{"compound": "argutite (GeO2)", "experimental value": "band gap = 4.68 eV (rutile, 10 K, optical absorption)", "method": "DSH", "calculated Eg [eV]": 5.13}
{"compound": "tetragonal AgAl3As2Te2", "space_group": "P-4m2, tetragonal", "method": "DD-RSH-CAM", "calculated Eg [eV]": 1.74}
{"compound": "cubic V4FeW3", "space_group": "Im-3m, cubic", "system": "+3.6% shear strain between [110] and [001]", "method": "DFT-r2SCAN", "calculated Eg [eV]": 0.00}
{"compound": "monoclinic YTaO4", "space_group": "C2/m, monoclinic", "experimental value": "YTaO4 (phase not stated): optical gap = 5.2 eV (luminescence excitation spectrum)", "method": "revPBE0", "calculated Eg [eV]": 6.22}
{"compound": "orthorhombic TlInS", "space_group": "Cmcm, orthorhombic", "system": "-0.8% biaxial strain in the (001) plane", "method": "DFT-HSE06", "calculated Eg [eV]": 0.00}
{"compound": "rhombohedral Na4HgSb2", "space_group": "R-3m, rhombohedral", "method": "DFT-HSE06", "calculated Eg [eV]": 1.23}
{"compound": "rhombohedral BeHgMg2S4", "space_group": "R3m, rhombohedral", "method": "DFT-PBEsol", "calculated Eg [eV]": 1.29}
{"compound": "tetragonal GaAl3N4", "space_group": "P-4m2, tetragonal", "system": "-3.6% biaxial strain in the (001) plane, other dimensions held", "experimental value": "Al0.75Ga0.25N (alloy, wurtzite, P63mc): band gap = 5.25 eV (film, 300 K, deep-UV photoluminescence)", "method": "DFT-HSE06", "calculated Eg [eV]": 4.39}
{"compound": "orthorhombic BaYAuTe3", "space_group": "Cmcm, orthorhombic", "method": "DFT-PBEsol", "calculated Eg [eV]": 0.45}
{"compound": "trigonal CdZn2Se3", "space_group": "P31m, trigonal", "method": "OFR2", "calculated Eg [eV]": 1.09}
{"compound": "monoclinic Ag3HfF7", "space_group": "Cm, monoclinic", "method": "DFT-HSE06", "calculated Eg [eV]": 3.94}
{"compound": "Cu3Au-type Pt3Sn", "method": "mBEEF", "calculated Eg [eV]": 0.00}
{"compound": "tetragonal Cd2SiO4", "space_group": "I4/mmm, tetragonal", "system": "on the lattice of Sr2SiO4", "method": "vdW-DF3-opt2", "calculated Eg [eV]": 0.00}
{"compound": "InVO4-III", "system": "+0.8% uniaxial strain along [100]", "method": "TASK", "calculated Eg [eV]": 4.02}
{"compound": "monoclinic HfSnS2Se2", "space_group": "Cm, monoclinic", "system": "-4.5% uniaxial strain along [001]", "method": "DFT (LDA)", "calculated Eg [eV]": 0.00}
{"compound": "vacancy-ordered double perovskite Cs2PtBr6", "space_group": "Fm-3m", "experimental value": "optical gap = 1.88 eV (powder)", "method": "DFT-r2SCAN", "calculated Eg [eV]": 1.58}